Formula & Symmetry & Case & lab value & Functional & Remark & Result \\
\hline
TiZr$_2$S$_2$Se$_4$ & P3m1, No. 156 & - & - & rMS-RPBEl & doubtful: the gap is so narrow that the bands may be crossed or inverted & calculated smallest direct gap 0.381 eV \\
InGeP & P3m1, No. 156 & - & - & r2SCAN & - & energy of formation -0.21 eV/atom \\
Sc$_2$LaSi$_4$ & Immm, No. 71 & -0.5% biaxial strain parallel to (001) & - & r2SCAN & - & volume 19.5 Å³/atom \\
C$_6$F$_4$Cl$_2$ & P2$_1$/c, No. 14 & - & - & PET-MAD-S 1.6+D3(BJ) (machine-learned potential) & - & energy of formation -0.70 eV/atom \\
Ag3AsO4 & P-43n & - & volume = 14.31 Å³/atom (diffraction) & PBEsol & - & volume 14.2 Å³/atom \\
Al$_5$Ti$_2$ & R$\bar{3}$m, No. 166 & - & - & MACE-MPA-0 (machine-learned potential) & - & volume 16.6 Å³/atom \\
C$_5$H$_7$F$_2$N$_5$ & Pnma, No. 62 & - & - & HSE06+D3 & - & density 1.693 g/cm³; mean distance to the nearest neighbour 1.150 Å; lattice constant a 13.11 Å; lattice constant b 6.196 Å; lattice constant c 8.460 Å; mean distance from the F site to its first shell of neighbours 1.350 Å \\
Mg$_4$Ge$_3$Se$_5$Te$_2$ & R3m, No. 160 & -2% biaxial strain parallel to (0001) & - & HSE06 & - & strain normal to the (0001) plane 1.461 % \\
Ga$_2$Cu$_2$YBa & P$\bar{3}$m1, No. 164 & - & - & PET-OMat-S (machine-learned potential) & - & volume 23.1 Å³/atom \\
La2FeTe & R-3m & - & - & LAK & doubtful: it includes the strain energy of another functional's geometry & energy of formation -0.55 eV/atom \\
NiCdRbCsF$_6$ & F$\bar{4}$3m, No. 216 & in the ferromagnetic phase & - & MS0 & doubtful: it includes the strain energy of another functional's geometry & energy of formation -2.47 eV/atom \\
MoTaSi & P$\bar{6}$2m, No. 189 & - & - & OFR2 & - & calculated band gap 0.00 eV \\
LaP$_2$ & Fm$\bar{3}$m, No. 225 & - & - & MACE-MPA-0 (machine-learned potential) & - & lowest optical phonon at the zone centre (negative if imaginary) 149.8 cm⁻¹ \\
C20H14N2 & P-1 & at 1 GPa & C20H14N2 (P-1) at ambient pressure: volume = 9.28 Å³/atom (296 K, diffraction) & r2SCAN+D3(BJ)-ATM & - & volume 8.4 Å³/atom \\
GaTi$_3$N$_2$ & P6$_3$/mmc, No. 194 & external pressure of 2.5 GPa & - & MACE-MPA-0 (machine-learned potential) & - & volume 11.8 Å³/atom \\
SnRh$_2$Ba & P6$_3$/mmc, No. 194 & -1% biaxial strain parallel to (10$\bar{1}$0) & - & r2SCAN+SOC & - & density of states within about 0.2 eV of the Fermi level 0.646 states/eV per atom \\